Calculations on Ta$_{4}$Se$_{9}$ [P3m1] with r²SCAN+rVV10 yield a formation energy of -0.77 eV per atom.
With r²SCAN+U, we obtain for the (10-1) surface of Ba3HgMn4(SO4)8 [P1] a surface energy of 0.46 J/m².
With r2SCAN meta-GGA, we obtain for AuVO$_{4}$ [C2/c] a density of 6.93 g/cm³, an energy above competing phases of 8 meV/atom and a cohesive energy of 4.74 eV/atom.
Calculations on a (21$\bar{3}$0) slab of RuIr$_{2}$Zn$_{9}$ [P6$_{3}$/mmc] with r2SCAN meta-GGA yield a surface energy of 1.26 J/m².
With r2SCAN meta-GGA, we obtain for the (001) surface of LaAgTa2O7 [P4122] a surface energy of 1.34 J/m².
With r2SCAN meta-GGA, we obtain for alpha-BiB$_{3}$O$_{6}$ an electron effective mass of 0.99 electron masses.
With r2SCAN meta-GGA, we obtain for KHf$_{20}$HTe$_{8}$ [Pm] a shear modulus of 20 GPa and a Young's modulus of 49 GPa.
Calculations on ordered Cs$_{1.5}$K$_{0.5}$TeO$_{3}$ [P$\bar{1}$] with HSE06 hybrid DFT yield a computed band gap of 4.56 eV.
With an estimate of Ce³⁺'s light (r²SCAN+U ΔSCF and a learned potential's force constants, scaled to measurement), we obtain for SrCaBN$_{2}$Cl [Pnma] an estimated energy of Ce³⁺'s 5d-4f emission of 2.56 eV.
With r²SCAN+rVV10, we obtain for Cr4SeS3 [I4/mmm] a bulk modulus of 96 GPa.
Calculations on BaThSc$_{2}$OsGeN [P4/nmm] with r2SCAN meta-GGA yield a shear modulus of 38 GPa and a Young's modulus of 93 GPa.
Calculations on a neutral S vacancy in Cu4Hf7S16 [R-3m] (S-rich) with r²SCAN+rVV10 yield a formation energy of 3.04 eV.
Calculations on YInTe2 [P63/mmc] with r²SCAN+rVV10 yield a volume of 33.4 Å³ per atom.
With HSE06 hybrid DFT, we obtain for Mg$_{3}$In$_{2}$AlP$_{3}$Se$_{2}$S [Pmn2$_{1}$] a computed band gap of 2.61 eV.
Calculations on Tl$_{2}$Ti$_{5}$O$_{11}$ [P2$_{1}$/m] with r²SCAN+U yield a formation energy of -2.87 eV per atom.
With r2SCAN meta-GGA, we obtain for V4Mo3Tc [R-3m] a volume of 14.1 Å³ per atom.
Calculations on ordered K$_{0.5}$Li$_{0.5}$BaB$_{6}$Se [Imm2] with r2SCAN meta-GGA yield a bulk modulus of 70 GPa.
With r²SCAN+rVV10, we obtain for Cs$_{6}$CdCl$_{8}$ [Fm$\bar{3}$m] a shear modulus of 7 GPa and a Young's modulus of 18 GPa.
With r²SCAN+rVV10, we obtain for CsAgHg$_{2}$Si$_{2}$Te$_{6}$ [P$\bar{1}$] a volume of 34.2 Å³ per atom.
With r²SCAN+rVV10, we obtain for BaLuYSn2Se [Amm2] a shear modulus of 35 GPa and a Young's modulus of 88 GPa.
Calculations on CaMg$_{2}$AsP [Pnma] with r2SCAN meta-GGA yield a formation energy of -0.99 eV per atom.
When V2O5 (orthorhombic, Pmmn) is measured, the density is 3.35 g/cm³. Calculations on V$_{2}$O$_{5}$ [P4/n] with r²SCAN+U yield a density of 3.41 g/cm³.
With HSE06 hybrid DFT, we obtain for Hf$_{4}$As$_{8}$O$_{27}$ [P1] a computed least direct gap of 4.27 eV and a computed band gap with spin-orbit coupling of 4.27 eV.
Calculations on SrNi4O8 [R-3m] with r²SCAN+U+rVV10 yield a magnetic moment of 0.00 μB per atom.
Calculations on Ag in an interstitial position in In$_{4}$SnSe$_{2}$S$_{6}$ [R3m] with r²SCAN+rVV10 (remark: may include the filling of a band) yield a binding energy of one added Ag atom of 0.34 eV.
Calculations on Mn3Pd2 [Cmcm] with r²SCAN+rVV10 yield a largest atomic moment of 4.04 μB, a magnetisation of 0.00 T, a size of the spin polarisation at Fermi level of 0.00 % and a lead of parallel spins over the best other order of -196 meV per magnetic atom.
Calculations on W$_{6}$Re$_{2}$AuC$_{7}$ [P$\bar{6}$m2] with r2SCAN meta-GGA yield a density of 16.46 g/cm³, a cohesive energy of 7.54 eV/atom and a states at Fermi level of 0.247 per eV per atom.
With HSE06 hybrid DFT, we obtain for TiSi$_{2}$N$_{4}$ [P$\bar{3}$m1] a magnetic moment of 0.00 μB per atom.
Calculations on a (001) slab of Ni$_{3}$CoTe$_{8}$ [Pmma] with the study of adsorption in HSE06 (starting from r²SCAN's structures) (remark: on one of two sides that nearly tie) yield an adsorption energy of Cl by HSE06 of 0.15 eV.
Calculations on a neutral N vacancy in CeMgZr3N6 [P21/m] (N-rich) with r2SCAN meta-GGA yield a formation energy of 0.56 eV.
With r2SCAN meta-GGA, we obtain for Cd3O2S [Cc] a bulk modulus of 88 GPa.
Calculations on a (10$\bar{1}$1) slab of Rb$_{7}$Er$_{6}$IrS$_{14}$ [R$\bar{3}$] with r2SCAN meta-GGA yield a surface energy of 0.54 J/m².